Simulation summary

Within r²SCAN, tetragonal SnHfGe<sub>2</sub>O<sub>8</sub> [I-4, No. 82] is found to have a lattice parameter along the a axis of 4.832 angstrom, a c of 10.61 angstrom, a crystal density of 7.644 g/cc, an average nearest-neighbor distance of 1.832 angstrom and a mean Ge–neighbor distance (4 nearest neighbors) of 1.778 angstrom. Within GGA-PBEsol, a Cl-on-O substitution (ClO) (site 1 of 2) in rhombohedral Al<sub>3</sub>GaO<sub>6</sub> [R3, No. 146] (1/24 substitution) is found to have a lattice parameter along the a axis of 4.927 angstrom, a c of 13.33 angstrom, a mean dopant–neighbour distance over the 4 closest atoms of 2.272 angstrom and a volume change per atom of 4.916 %. orthorhombic TiSiGe [F222, No. 22] was studied in GGA-PBEsol, where its lattice parameter along the a axis equals 4.881 angstrom, its lattice parameter b equals 8.356 angstrom, its c equals 8.632 angstrom, its crystal density equals 5.606 g/cc, its average nearest-neighbor distance equals 2.575 angstrom and its minimum distance between any two atoms equals 2.574 angstrom. monoclinic NbTaCN [Cm, No. 8] was studied in GGA-PBE, where its lattice parameter along the a axis equals 7.742 angstrom, its lattice parameter b equals 3.005 angstrom, its c equals 5.203 angstrom, its crystal density equals 11.08 g/cc, its average nearest-neighbor distance equals 2.232 angstrom and its β (conventional cell) equals 132.1 °. Within PBE+D3(BJ), a Se-on-S substitution (SeS) (site 2 of 3) in trigonal Ti<sub>3</sub>LiS<sub>6</sub> [P-3m1, No. 164] (1/18 substitution) is found to have a lattice parameter along the a axis of 3.369 angstrom, a c of 17.23 angstrom, a mean dopant–neighbour distance over the 3 closest atoms of 2.542 angstrom and a volume change per atom of 0.838 %. Within PBE+D3(BJ), a Cl-on-Se substitution (ClSe) (next to 3 Zr) in trigonal TiZrS<sub>2</sub>Se<sub>2</sub> [P3m1, No. 156] (-3% biaxial strain in the (0001) plane, 1/8 doping) is found to have a lattice parameter along the a axis of 3.456 angstrom, a c of 11.79 angstrom, a mean dopant–neighbour distance over the 3 closest atoms of 2.606 angstrom and a volume change per atom of 0.167 %. Within r²SCAN, a Ti-on-Nb substitution (TiNb) (site 2 of 3) in hexagonal Nb<sub>5</sub>TaN<sub>6</sub> [P-6m2, No. 187] (20% Ti-doped) is found to have a lattice parameter along the a axis of 2.943 angstrom, a c of 17.08 angstrom, a mean dopant–neighbour distance over the 6 closest atoms of 2.187 angstrom and a volume change per atom of -1.628 %. Within GGA-PBEsol, NiAs-type SnPt [P6<sub>3</sub>/mmc, No. 194] is found to have a lattice parameter along the a axis of 4.123 angstrom, a c of 5.441 angstrom, a crystal density of 13.01 g/cc, an average nearest-neighbor distance of 2.731 angstrom and a minimum distance between any two atoms of 2.720 angstrom. In experiments on SnPt (P63/mmc), a = 4.111, c = 5.439 Å (NiAs type (B8), X-ray diffraction) and the density is 13.18 g/cm³ (niggliite, nickeline group). Within PBE+D3(BJ), trigonal WTaS<sub>3</sub>Se [P3m1, No. 156] is found to have a lattice parameter along the a axis of 3.256 angstrom and a c of 12.23 angstrom. tetragonal Fe<sub>4</sub>SbAs [P4mm, No. 99] was studied in GGA-PBEsol, where its lattice parameter along the a axis equals 3.732 angstrom and its c equals 5.858 angstrom. monoclinic KSbS<sub>2</sub> [C2/c, No. 15] was studied in GGA-PBE, where its lattice parameter along the a axis equals 8.870 angstrom, its lattice parameter b equals 9.474 angstrom and its c equals 6.977 angstrom. As measured, it has a = 8.75, b = 8.98, c = 6.84 Å (on the paper's own axes). A Ge-on-Sn substitution (GeSn) in stannite-type copper zinc tin selenide (1/4 substitution) was studied in GGA-PBE, where its lattice parameter along the a axis equals 5.746 angstrom, its c equals 11.46 angstrom, its mean dopant–neighbour distance over the 4 closest atoms equals 2.478 angstrom and its volume change per atom equals -1.453 %. Ga substituting for Ge (next to 1 Au, 3 Pt and 6 Zn) in PtAuZn2Ge2 [R3m] (1 in 8) was studied in GGA-PBEsol, where its lattice parameter along the a axis equals 4.222 angstrom, its c equals 20.85 angstrom, its mean dopant–neighbour distance over the 10 closest atoms equals 2.813 angstrom and its volume change per atom equals -0.130 %. Within LDA, rhombohedral NiRu [R-3m, No. 166] (-0.8% biaxial epitaxial strain on (0001), i.e. {111} referred to the cubic parent cell) is found to have a lattice parameter along the a axis of 2.549 angstrom and a c of 12.41 angstrom. Ga substituting for Al (site 2 of 2) in NbNiAl2 [I-4m2] (1 in 18) was studied in GGA-PBEsol, where its lattice parameter along the a axis equals 3.780 angstrom, its c equals 8.061 angstrom, its mean dopant–neighbour distance over the 12 closest atoms equals 2.734 angstrom and its volume change per atom equals -0.073 %. Within GGA-PBE, an Au-on-Pt substitution (AuPt) in orthorhombic PtRb<sub>2</sub>S<sub>2</sub> [Immm, No. 71] (25% Au-doped) is found to have a lattice parameter along the a axis of 3.735 angstrom, a lattice parameter b of 7.413 angstrom, a c of 10.01 angstrom, a mean dopant–neighbour distance over the 4 closest atoms of 2.540 angstrom and a volume change per atom of 1.752 %. Within r²SCAN, monoclinic Ga<sub>5</sub>As<sub>3</sub>Sb<sub>2</sub> [Cm, No. 8] is found to have a lattice parameter along the a axis of 13.71 angstrom, a lattice parameter b of 4.144 angstrom and a c of 10.15 angstrom. Within GGA-PBE, a Ge-on-N substitution (GeN) in tetragonal ScN (scandium mononitride) [I4/mmm, No. 139] (6.25% Ge doping, -3% biaxial strain in the (001) plane) is found to have a lattice parameter along the a axis of 3.094 angstrom, a c of 4.718 angstrom, a mean dopant–neighbour distance over the 6 closest atoms of 2.412 angstrom and a volume change per atom of 2.535 %. trigonal ZnHgCdS<sub>3</sub> [P3m1, No. 156] (biaxially strained by +2% in the ordered crystal's own (0001) plane) was studied in GGA-PBE, where its lattice parameter along the a axis equals 4.170 angstrom and its c equals 9.942 angstrom. AlBN2 [R3m] was studied in r²SCAN, where its lattice parameter along the a axis equals 2.852 angstrom and its c equals 13.97 angstrom. Within GGA-PBE, Cu3Au-type MnPt<sub>3</sub> is found to have a lattice parameter along the a axis of 3.928 angstrom, a crystal density of 17.54 g/cc, an average nearest-neighbor distance of 2.777 angstrom and a minimum distance between any two atoms of 2.777 angstrom. As measured, MnPt3 (Pm-3m) has a = 3.9 Å (cP4). A Bi-on-Si substitution (BiSi) (site 2 of 2) in Fe2P-type dipalladium silicide (16.7% Bi-doped) was studied in GGA-PBEsol, where its lattice parameter along the a axis equals 6.759 angstrom, its c equals 3.348 angstrom, its mean dopant–neighbour distance over the 9 closest atoms equals 2.686 angstrom and its volume change per atom equals 6.010 %. monoclinic Sb<sub>4</sub>Se<sub>3</sub>S<sub>3</sub> [P2/m, No. 10] was studied in PBE+D3(BJ), where its lattice parameter along the a axis equals 6.844 angstrom, its lattice parameter b equals 3.953 angstrom, its c equals 9.481 angstrom, its crystal density equals 5.464 g/cc, its average nearest-neighbor distance equals 2.744 angstrom and its β (conventional cell) equals 103.7 °. Within r²SCAN, TaNb3O8 [Cmmm] is found to have a lattice parameter along the a axis of 6.871 angstrom, a lattice parameter b of 6.974 angstrom, a c of 5.920 angstrom, a crystal density of 6.880 g/cc, an average nearest-neighbor distance of 1.997 angstrom and a minimum distance between any two atoms of 1.943 angstrom.